compound & symmetry & system & theory & remark & result & lab value \\
\hline
orthorhombic Cs$_2$AgPtO$_4$ & Amm2 & - & DFT (r2SCAN) & - & E(VB) − E(VB−1) in the spin channel of the valence-band maximum 0.20 eV & - \\
monoclinic Sb$_2$O$_2$S & P2$_1$/m & - & r2SCAN+rVV10 & - & effective hole mass parallel to b 2.3 m_e; hole band mass in a direction inclined at 9° to [001] 3.8 m_e; valence-band hole effective mass at an angle of 9° to the reciprocal axis a* 8.6 m_e & - \\
Y2MnO2Se2 & C2/m & - & DFT (r2SCAN) & - & E(VB) − E(VB−1) in the spin channel of the valence-band maximum 0.93 eV & - \\
hexagonal Sc$_4$AuSiC$_2$ & P$\bar{6}$m2 & - & DFT (r2SCAN) & - & reflectivity (450 nm) 57 %; reflectivity (550 nm) 55 %; reflectivity (633 nm) 55 %; reflectivity (650 nm) 54 % & - \\
cubic Rh$_2$FeAl & Fm$\bar{3}$m & - & DFT (r2SCAN) & - & magnetisation μ$_{0M}$ 0.99 T; spin polarization ratio at the Fermi level -77 % & - \\
monoclinic LiBaPmSe$_3$ & P2$_1$/m & - & r2SCAN+rVV10 & - & electric field gradient (EFG) V$_{zz}$ at lithium nuclei 0.035 ×10²¹ V/m²; quadrupole asymmetry parameter for lithium 0.54; magnitude of the Li quadrupole coupling constant 0.034 MHz; highest Li NQR frequency 0.018 MHz; electric field gradient (EFG) V$_{zz}$ at barium nuclei 2.87 ×10²¹ V/m²; quadrupole asymmetry parameter for barium 0.57 & - \\
monoclinic C$_{12}$H$_{14}$CoF$_2$N$_2$O$_8$ & C2/m & - & r2SCAN+rVV10 & - & elastic constant C$_{46}$ 1.3 GPa & - \\
triclinic KAgHgBr$_6$ & P1 & - & hybrid DFT (HSE06) & - & calculated E$_{gap}$ 2.57 eV & - \\
tetragonal Ca$_5$InSn$_4$ & P4/mmm & - & DFT (r2SCAN) & - & real part of the dielectric constant at a wavelength of 633 nm -7.6; imaginary part of the dielectric function at 633 nm 7.9 & - \\
epsilon-niobium nitride & P6$_3$/mmc & - & DFT (r2SCAN) & - & shear modulus 60.8 GPa; modulus of elasticity 170 GPa; transverse contraction ratio 0.40; calculated density 8.17 g cm⁻³; bulk modulus 237 GPa; universal elastic anisotropy (A$_U$) 36 & NbN (hexagonal epsilon, P63/mmc): bulk modulus = 373 GPa (ceramic, 300 K, ultrasonic measurements); NbN (hexagonal epsilon-NbN, P63/mmc): Poisson's ratio = 0.272 (ceramic, 300 K, ultrasonic interferometry); NbN (hexagonal): density = 8.43 g/cm³; NbN (phase not stated): shear modulus = 156 GPa (isotropic average), Young's modulus = 493 GPa \\
trigonal PbFeIO$_6$ & P312 & - & DFT (r2SCAN) & - & average volume per atom 14.1 Å³/atom & - \\
orthorhombic MnSbSe$_2$Br & Pnma & - & hybrid DFT (HSE06) & - & calculated E$_{gap}$ 2.06 eV & - \\
Sr2AlGe & P21/m & - & DFT (r2SCAN) & - & interband contribution to ε$_2$ at 3 eV 11; interband contribution to ε$_2$ at 5 eV 5.9 & - \\
CaPtIn3 & I4mm & - & DFT (r2SCAN) & - & interband contribution to ε$_2$ at 0.5 eV 26; interband contribution to ε$_2$ at 0.75 eV 18; interband contribution to ε$_2$ at 1 eV 19; interband contribution to ε$_2$ at 1.25 eV 18; interband contribution to ε$_2$ at 1.5 eV 15; interband contribution to ε$_2$ at 2 eV 16 & - \\
hexagonal LaZnSi & P$\bar{6}$m2 & - & DFT (r2SCAN) & - & shear modulus 62.6 GPa; modulus of elasticity 149 GPa; transverse contraction ratio 0.19; calculated density 5.69 g cm⁻³; bulk modulus 80.2 GPa; universal elastic anisotropy (A$_U$) 0.11 & - \\
orthorhombic Cs$_2$TlCl$_5$ & Pnma & - & r2SCAN+rVV10 & - & chlorine 3p band centre (filled states only, valence band top at zero) -0.93 eV & - \\
Y3FeCo8 & R-3m & - & DFT (r2SCAN) & - & Y-4d N(E$_F$) per eV per Y atom 0.46; Fe-3d N(E$_F$) per eV per Fe atom 0.36; Co-3d N(E$_F$) per eV per Co atom 1.08 & - \\
hexagonal Ba$_2$Ga$_3$Al$_6$ & P$\bar{6}$2m & - & DFT (r2SCAN) & - & interband contribution to ε$_2$ at 0.5 eV 43; interband contribution to ε$_2$ at 0.75 eV 40; interband contribution to ε$_2$ at 1 eV 33; interband contribution to ε$_2$ at 1.25 eV 29; interband contribution to ε$_2$ at 1.5 eV 30; interband contribution to ε$_2$ at 2 eV 35 & - \\
triclinic C$_{24}$H$_{21}$F$_2$NO$_3$ & P1 & - & hybrid DFT (HSE06) & - & calculated E$_g$ (direct) 4.50 eV; calculated band gap in the presence of spin-orbit coupling 4.50 eV & - \\
orthorhombic Am(BH$_4$)$_2$ & Fdd2 & - & DFT (r2SCAN) & - & energy above the ground-state hull 0.0 meV per atom; crystal binding energy relative to isolated atoms 3.38 eV/atom; calculated density 4.04 g cm⁻³; E$_{form}$ (SOC) -0.332 eV/atom & - \\
monoclinic Zr$_2$VNi$_4$As$_4$ & Pm & - & DFT (r2SCAN) & - & DOS at E$_F$ 0.35 per eV per atom & - \\
orthorhombic La$_6$Pd$_2$Au & Immm & - & DFT (r2SCAN) & - & ρ × λ (worst axis) 36.6 ×10⁻¹⁶ Ω m² & - \\
monoclinic C$_9$H$_{13}$ClCuN$_2$O$_3$ & P2$_1$ & - & r2SCAN+rVV10 shifted to the HSE06 gap & - & refractive index n at 30° from [100] (λ = 589 nm) 1.55; refractive index n$_b$ at 589 nm 1.78; principal refractive index at 589 nm (axis inclined 27° to c) 1.78 & - \\
monoclinic HoErAc$_2$O$_6$ & P2$_1$/c & - & DFT (r2SCAN) & 4f levels left out & energy above the ground-state hull 0.0 meV per atom; calculated density 9.33 g cm⁻³ & - \\
monoclinic HgIF & P2$_1$/m & - & r2SCAN+rVV10 & - & formation energy -0.98 eV/atom & - \\
orthorhombic Ba$_5$SeS$_4$ & Immm & - & r2SCAN+rVV10 & - & electric field gradient (EFG) V$_{zz}$ at selenium nuclei -1.22 ×10²¹ V/m²; quadrupole asymmetry parameter for selenium 0.77 & - \\
tetragonal Y$_4$GaS$_3$ & I4/mmm & - & DFT (r2SCAN) & - & average imaginary part of the interband relative permittivity (800–2500 nm) 16 & - \\
Ta$_4$AlC$_3$ MAX phase & - & - & DFT (r2SCAN) & - & avg. Bader charge (Ta) 1.47 e; avg. Bader charge (Al) -0.09 e; avg. Bader charge (C) -1.93 e & - \\
hexagonal Y$_2$VRu$_3$ & P6$_3$/mmc & - & DFT (r2SCAN) & - & K$_0$ 155 GPa & - \\
monoclinic SnSbF$_5$ & Cc & - & DFT (r2SCAN) & - & effective hole mass parallel to b 1.6 m_e; hole mass along an axis tilted 9° from [101] 1.7 m_e; hole mass along an axis tilted 19° from [10$\bar{1}$] 6.7 m_e & - \\
monoclinic FeGaCl$_5$ & C2/c & - & r2SCAN+U+rVV10 shifted to the HSE06 gap & - & refractive index in the long-wavelength limit 1.80; high-frequency relative permittivity 3.24; refractive index at a wavelength of 589 nm 1.84; long-wavelength birefringence 0.052; Δn(589 nm) 0.062; Abbe number (ν$_d$) 31 & - \\
orthorhombic Ba$_2$SnSb$_2$ & Cmc2$_1$ & 121Sb Mössbauer effect & r2SCAN+rVV10 & - & mean IS (vs. InSb) 0.37 mm/s & - \\